First-principles data

BaSrHfSnO6 in Pmmm, under uniaxial strain of +1.6% in the [010] direction; PBE; CBM effective mass: 0.34 m_e
ordered Zr0.5Ti0.5O2 in Pmn2_1, -1.5% isotropic strain within the (001) plane; HSEsol; theoretical band gap: 3.63 eV; vs measured: unstrained Zr0.5Ti0.5O2 (alloy, Pbcn): band gap 3.65 eV (diffuse reflectance at room temperature)
ScMnO3 in R-3c; r2SCAN; magnetization M: 0.80 μ_B/atom
Fe2MnNi3B6 in Amm2; PBEsol; mean atomic volume: 7.8 A^3/atom